Computed values

CdSn5O6 (space group P1), Al substituting for Sn (site 3 of 5), 1 in 15 / r²SCAN+D3(BJ) / a-axis length 5.353 Å / b 5.826 Å / c 7.551 Å / avg. dopant–NN distance (4 neighbors) 1.826 Å / ΔV_atom/V_atom -0.472 %
AuIr2Ta2 (space group P4/mbm, no. 127), Ti replacing Ta, 25% Ti-doped / r2SCAN meta-GGA / a-axis length 7.544 Å / c 2.928 Å / avg. dopant–NN distance (12 neighbors) 2.867 Å / ΔV_atom/V_atom -1.352 %
Co4Fe6NiPd (space group P2/m, no. 10) / GGA-PBEsol / a-axis length 6.134 Å / b 3.035 Å / c 7.748 Å
BaLa2Te4 (space group Cmcm, no. 63), As replacing Te (next to 2 Ba and 2 La), substituted fraction x = 1/16 / HSE06 hybrid DFT / a-axis length 4.632 Å / b 15.22 Å / c 15.66 Å / avg. dopant–NN distance (4 neighbors) 3.189 Å / ΔV_atom/V_atom -0.791 %
TaMnB4 (space group P6/mmm), Cu substituting for Mn, 1 in 8 / GGA-PBEsol / a-axis length 3.047 Å / c 6.143 Å / avg. dopant–NN distance (12 neighbors) 2.284 Å / ΔV_atom/V_atom 0.365 %
CKNS (space group Pbcm, no. 57) / r2SCAN meta-GGA / a-axis length 6.693 Å / b 6.657 Å / c 7.500 Å [experiment: a = 6.66, b = 6.635, c = 7.58 Å (diffraction, on the paper's own axes)]
Si2Ta (space group P3212, no. 153) / r2SCAN meta-GGA / a-axis length 4.781 Å / c 6.559 Å
AgCa6Pt5 (space group Cmmm, no. 65) / r2SCAN meta-GGA / a-axis length 4.924 Å / b 14.81 Å / c 7.040 Å / crystallographic density Dx 8.566 g/cm^3 / average nearest-neighbour interatomic distance 2.983 Å / separation of the closest pair of atoms 2.966 Å
Br3CsK2 (space group P-3m1, no. 164), S replacing Br (next to 6 K), substituted fraction x = 1/12 / HSE06 hybrid DFT / a-axis length 4.887 Å / c 11.83 Å / avg. dopant–NN distance (6 neighbors) 3.348 Å / ΔV_atom/V_atom -0.328 %
Hg6SeTe5 (space group P2), I substituting for Te (site 1 of 3), 1 in 10 / r2SCAN meta-GGA / a-axis length 7.936 Å / b 4.672 Å / c 10.40 Å / avg. dopant–NN distance (4 neighbors) 3.370 Å / ΔV_atom/V_atom -0.099 %
Sc4In3N7 (space group Immm) / r2SCAN meta-GGA / a-axis length 3.243 Å / b 4.574 Å / c 22.50 Å
Cd3ZnSe4 (space group P-43m) / r2SCAN meta-GGA / a-axis length 6.022 Å
InSiTe3 (space group P-31m, no. 162) / r²SCAN+rVV10 / a-axis length 7.092 Å / c 7.231 Å
Al6As3GaP4 (space group Imm2, no. 44), C replacing P (site 2 of 2), substituted fraction x = 1/8 / r2SCAN meta-GGA / a-axis length 3.879 Å / b 27.29 Å / c 5.471 Å / avg. dopant–NN distance (4 neighbors) 2.000 Å / ΔV_atom/V_atom -3.776 %
CrO4Sr (space group I41/a, no. 88), Mo replacing Cr, substituted fraction x = 1/4 / HSE06 hybrid DFT / a-axis length 5.263 Å / c 12.29 Å / avg. dopant–NN distance (4 neighbors) 1.756 Å / ΔV_atom/V_atom 1.809 %
KPZn (space group P63/mmc, no. 194) / r2SCAN meta-GGA / a-axis length 4.061 Å / c 10.15 Å [experiment: a = 4.09, c = 10.14 Å (diffraction)]
GeSi7 (space group R-3m, no. 166), As replacing Ge, +0.8% biaxial strain in the (0001) plane (cubic {111}), 1 in 4 substituted / GGA-PBEsol / a-axis length 4.953 Å / c 24.84 Å / avg. dopant–NN distance (6 neighbors) 2.572 Å / ΔV_atom/V_atom 0.159 %
SrPd2Al (space group Pmmn) / r2SCAN meta-GGA / a-axis length 4.299 Å / b 6.922 Å / c 5.957 Å / crystallographic density Dx 6.135 g/cm^3 / average nearest-neighbour interatomic distance 2.722 Å / separation of the closest pair of atoms 2.547 Å
CrFeCo2 (space group I-4m2) / GGA-PBEsol (remark: doubtful) / a-axis length 3.462 Å / c 6.994 Å
Sc3FeC3 (space group Cmcm) / r2SCAN meta-GGA / a-axis length 8.056 Å / b 9.638 Å / c 4.690 Å
Rh (space group Fm-3m), Mg substituting for Rh, 1 in 27 / r2SCAN meta-GGA / a-axis length 3.809 Å / avg. dopant–NN distance (12 neighbors) 2.694 Å / ΔV_atom/V_atom 0.398 %
CoFe6NiPt2 (space group P4mm, no. 99) / r2SCAN meta-GGA / a-axis length 2.763 Å / c 16.38 Å / crystallographic density Dx 11.19 g/cm^3 / average nearest-neighbour interatomic distance 2.525 Å / separation of the closest pair of atoms 2.439 Å
chalcopyrite GeMgP2, Rh replacing Mg, 25% Rh-doped / r2SCAN meta-GGA / a-axis length 5.724 Å / c 10.35 Å / avg. dopant–NN distance (4 neighbors) 2.298 Å / ΔV_atom/V_atom -3.592 %
Hf2NZr (space group Cmmm, no. 65), B replacing N, substituted fraction x = 1/9 / r2SCAN meta-GGA / a-axis length 4.862 Å / b 9.149 Å / c 3.211 Å / avg. dopant–NN distance (6 neighbors) 2.317 Å / ΔV_atom/V_atom 1.095 %
InNTi2 (space group R3m, no. 160), C replacing N, substituted fraction x = 1/7 / r2SCAN meta-GGA / a-axis length 3.076 Å / c 21.13 Å / avg. dopant–NN distance (6 neighbors) 2.112 Å / ΔV_atom/V_atom 0.794 %
dolomite-type B2BaO6Sn, Ga replacing Sn, substituted fraction x = 1/4 / r2SCAN meta-GGA / a-axis length 5.028 Å / c 17.50 Å / avg. dopant–NN distance (6 neighbors) 1.990 Å / ΔV_atom/V_atom -1.242 %
CGa6Ti10 (space group P-31m, no. 162) / r2SCAN meta-GGA / a-axis length 7.582 Å / c 5.291 Å
Sn3PtS7Te (space group R3m), Cr substituting for Pt, 1 in 4 / r2SCAN meta-GGA / a-axis length 7.588 Å / c 17.52 Å / avg. dopant–NN distance (6 neighbors) 2.460 Å / ΔV_atom/V_atom -0.719 %
Ta2AlC MAX phase (space group P63/mmc) / r2SCAN meta-GGA / a-axis length 3.076 Å / c 13.93 Å [experiment: a = 3.07, c = 13.8 Å (MAX phase)]
ZnRhF6 (space group R-3), Mo substituting for Rh, 1 in 4 / r2SCAN meta-GGA / a-axis length 4.985 Å / c 13.76 Å / avg. dopant–NN distance (6 neighbors) 1.885 Å / ΔV_atom/V_atom 0.952 %
In5N4P (space group Cm, no. 8), S replacing N (site 4 of 4), substituted fraction x = 1/12 / r2SCAN meta-GGA / a-axis length 6.404 Å / b 3.698 Å / c 15.39 Å / avg. dopant–NN distance (4 neighbors) 2.558 Å / ΔV_atom/V_atom 4.084 %
As3Ni4Y2Zn (space group C222, no. 21) / r2SCAN meta-GGA / a-axis length 5.638 Å / b 5.639 Å / c 9.778 Å